tetragonal AlIn2 [I4/mcm] was studied in DFT-HSE06, where its density of states within about 0.2 eV of the Fermi level equals 0.373 states/eV per atom.

Within DFT-PBEsol, tetragonal GeSi3Ta8 [P422] (remark: without LO-TO splitting) is found to have a top optical phonon of 435 cm⁻¹.

Experiment gives BaSi2 (P-3m1) at ambient pressure a volume of 25.20 Å³/atom (diffraction). trigonal barium silicide (at 4 GPa) was studied in DFT (LDA), where its volume equals 22.6 Å³ per atom.

AlIn2GaPSb3 [Pm] was studied in DFT-PBEsol, where its density of states within about 0.4 eV of the Fermi level equals 0.124 states/eV per atom, its shear modulus (Hill average) equals 23.42 GPa, its Young's modulus (Hill average) equals 60.74 GPa, its highest zone-centre vibration of the computed cell equals 345.9 cm⁻¹, its energy of mixing from In3GaPSb3 and Al3GaPSb3 in the Amm2 structure equals 14.12 meV/atom and its Poisson's ratio (Hill average) equals 0.297.

NbW2AlN4 [P3m1] was studied in DFT-HSE06, where its density of states within about 0.2 eV of the Fermi level equals 0.213 states/eV per atom.

Within HISS+SOC, tetragonal Al4GaN2P3 [I-4m2] (-0.8% biaxial strain in the (001) plane) is found to have a computed band gap of 0.87 eV.

Within DFT-r2SCAN, rhombohedral La2O6VZn [R-3] is found to have a largest spin moment on one atom of 0.833 μB.

Within AM05, tetragonal Cl5Cs2ISn [I4mm] is found to have an energy of formation of -1.59 eV per atom.

trirutile zinc tantalate (+3% uniaxial strain along [001], other dimensions held) was studied in DFT-r2SCAN, where its energy relative to the unstrained cell equals 12.09 meV/atom and its uniaxial stress, positive in tension equals 10.91 GPa.

Within r2SCAN+D3(BJ)-ATM+SOC, TaWMo2 [C2/m] is found to have an energy of formation of -0.09 eV per atom.

orthorhombic GeO4Si [Cmmm] (-1% biaxial strain in the (001) plane) was studied in MACE-MPA-0+D3(BJ) (machine-learned potential), where its energy relative to the unstrained cell equals 2.509 meV/atom and its mean in-plane stress, positive in tension equals -4.712 GPa.

tetragonal Ba2ClInO3 [P4/nmm] was studied in r2SCAN+D3(BJ) (remark: without LO-TO splitting), where its top optical phonon equals 581 cm⁻¹.

CaSF [C2/m] (on the lattice of BaSF) was studied in DFT (LDA) (remark: without LO-TO splitting), where its top optical phonon equals 464 cm⁻¹.

hexagonal Pd5Ru [P-62m] (-1.5% uniaxial strain along [11-20]) was studied in DFT-PBEsol, where its energy relative to the unstrained cell equals 2.286 meV/atom and its uniaxial stress, positive in tension equals -3.374 GPa.

Within DFT-PBEsol, MgHgS2 [P-4m2] is found to have a bulk modulus of 59 GPa.

tetragonal Al2NbRh3 [P4/mmm] was studied in MS-PBEl, where its density of states within about 0.2 eV of the Fermi level equals 0.322 states/eV per atom.

Within DFT-HSE06, body-centered tetragonal elemental gallium is found to have a density of states within about 0.2 eV of the Fermi level of 0.317 states/eV per atom and a mean Fermi velocity of 19.34 10⁵ m/s.

hexagonal PSi2Ti6 [P-62m] (on the lattice of Ti6Ga2P) was studied in MS2, where its density of states within about 0.2 eV of the Fermi level equals 0.464 states/eV per atom.

Within DFT-r2SCAN, BaIrGe [P4/nmm] (+3% biaxial strain in the (001) plane) (remark: doubtful: it relaxed to a cell whose proportions differ from the given one's by over 8%) is found to have a volume of 30.5 Å³ per atom.

rhombohedral AlGa3P2Sb2 [R3m] (+2.4% uniaxial strain along [11-20]) was studied in DFT (LDA) (remark: without LO-TO splitting), where its top optical phonon equals 431 cm⁻¹.

CdRuF6 [R-3] was studied in DFT-r2SCAN (remark: doubtful: two programs disagree under PBEsol), where its volume equals 13.9 Å³ per atom.

Within vdW-DF3-opt1, orthorhombic AgAuBa2Se2Te4Y2 [Amm2] is found to have a volume of 29.1 Å³ per atom.

In the lab, CdP2 (Pna21) shows a volume of 23.07 Å³/atom (diffraction). CdP2 [P63/mmc] was studied in BEEF-vdW, where its volume equals 23.3 Å³ per atom.

tetragonal K2NiO2S2Sr2 [I4/mmm] was studied in DFT-PBEsol, where its lowest optical phonon at the zone centre (negative if imaginary) equals 69.67 cm⁻¹.